Simulation summary

| Crystal | Space group | System | Functional | Remark | Result | experiment |
|---|---|---|---|---|---|---|
| TiMoC | P3m1 | -2.4% biaxial strain in the (10-10) plane | DFT-PBE | - | lattice constant c 4.705 Å; calculated density 7.026 g/cm^3; ⟨d_NN⟩ 2.092 Å; shortest C nearest-neighbour distance 2.087 Å; maximum distance from C to its first-shell neighbors 2.135 Å; out-of-plane strain ε_⊥ for the (10-10) orientation 1.994 % | - |
| shandite Co₃Sn₂S₂ | - | (10-10) in-plane biaxial strain of +1.5% | DFT-PBE | - | lattice constant c 13.36 Å; calculated density 7.070 g/cm^3; ⟨d_NN⟩ 2.319 Å; shortest Sn nearest-neighbour distance 2.681 Å; maximum distance from Sn to its first-shell neighbors 2.942 Å; out-of-plane strain ε_⊥ for the (10-10) orientation -1.171 % | unstrained Co3Sn2S2 (R-3m): a = 5.37, c = 13.193 Å (295 K, powder neutron diffraction); unstrained Co3Sn2S2 (rhombohedral, R-3m): density 7.23 g/cm³ (calculated from lattice parameters) |
| CsZn₂Al₂ | I4/mmm, No. 139 | - | DFT (LDA) | doubtful | lattice constant c 10.92 Å | - |
| Cu2AsBr | R3m | - | DFT (LDA) | doubtful | lattice constant c 21.34 Å | - |
| Co2CS | Pmn21 | -1.5% biaxial strain in the (010) plane | DFT-PBE | doubtful | lattice constant c 5.138 Å; out-of-plane strain ε_⊥ for the (010) orientation 1.460 % | - |
| LaIn₆ | P4/nbm, No. 125 | +3% uniaxial strain parallel to [100] | DFT-PBEsol | - | lattice constant c 8.487 Å; calculated density 7.302 g/cm^3; ⟨d_NN⟩ 2.927 Å; shortest In nearest-neighbour distance 2.746 Å; maximum distance from In to its first-shell neighbors 3.543 Å; average strain perpendicular to the loading direction -0.589 % | - |
| Ti₂Pt₂SiGe | P-4m2, No. 115 | -3.6% uniaxial strain parallel to [100] | DFT-PBEsol | - | lattice constant c 6.016 Å; calculated density 9.698 g/cm^3; ⟨d_NN⟩ 2.516 Å; shortest Pt nearest-neighbour distance 2.497 Å; maximum distance from Pt to its first-shell neighbors 2.576 Å; average strain perpendicular to the loading direction 1.251 % | - |
| zirconium(III) nitride (ZrN) | P6₃/mmc, No. 194 | (10-10) in-plane biaxial strain of +0.75% | DFT-PBE | - | lattice constant c 5.536 Å; calculated density 7.122 g/cm^3; ⟨d_NN⟩ 2.297 Å; shortest N nearest-neighbour distance 2.297 Å; maximum distance from N to its first-shell neighbors 2.313 Å; out-of-plane strain ε_⊥ for the (10-10) orientation -0.409 % | unstrained ZrN (fcc, Fm-3m): density 7.09 g/cm³ |
| Sn4ZrSe9Te | P3m1 | - | PBE+D3(BJ) | doubtful | lattice constant c 30.45 Å | - |
| AuCuI₂ | R3m, No. 160 | - | DFT-PBEsol | doubtful | lattice constant c 21.75 Å | - |
| Hf₃Si₃N₈ | R3, No. 146 | +1% uniaxial strain parallel to [1-100] | DFT-PBEsol | - | lattice constant c 6.659 Å; calculated density 7.535 g/cm^3; ⟨d_NN⟩ 1.803 Å; shortest Hf nearest-neighbour distance 1.961 Å; maximum distance from Hf to its first-shell neighbors 2.199 Å; average strain perpendicular to the loading direction -0.270 % | - |
| Ga2PAs | P-4m2 | +0.5% biaxial strain in the (100) plane | DFT-PBEsol | - | lattice constant c 11.13 Å; calculated density 4.739 g/cm^3; ⟨d_NN⟩ 2.399 Å; shortest As nearest-neighbour distance 2.434 Å; maximum distance from As to its first-shell neighbors 2.441 Å; out-of-plane strain ε_⊥ for the (100) orientation -0.265 % | - |
| Cu₂InGaO₄ | P-3m1, No. 164 | (10-10) in-plane biaxial strain of +2% | DFT-PBE | - | lattice constant c 11.91 Å; calculated density 5.942 g/cm^3; ⟨d_NN⟩ 1.945 Å; shortest O nearest-neighbour distance 1.890 Å; maximum distance from O to its first-shell neighbors 2.117 Å; out-of-plane strain ε_⊥ for the (10-10) orientation -1.910 % | - |
| MgCd₂S₃ | P6₃mc, No. 186 | (10-10) in-plane biaxial strain of +2% | DFT-PBE | - | lattice constant c 20.59 Å; calculated density 3.740 g/cm^3; ⟨d_NN⟩ 2.530 Å; shortest S nearest-neighbour distance 2.493 Å; maximum distance from S to its first-shell neighbors 2.594 Å; out-of-plane strain ε_⊥ for the (10-10) orientation -2.048 % | - |
| Ba2SrSn3O9 | P4/mmm | - | DFT-PBE | doubtful | lattice constant c 12.48 Å | - |
| AuCuSn₂ | P-3m1, No. 164 | (10-10) in-plane biaxial strain of -1.5% | DFT-PBEsol | - | lattice constant c 5.155 Å; calculated density 10.30 g/cm^3; ⟨d_NN⟩ 2.646 Å; shortest Sn nearest-neighbour distance 2.714 Å; maximum distance from Sn to its first-shell neighbors 2.819 Å; out-of-plane strain ε_⊥ for the (10-10) orientation 1.960 % | unstrained AuCuSn2 (P-3m1): a = 4.26, c = 5.269 Å (single crystal, X-ray diffraction) |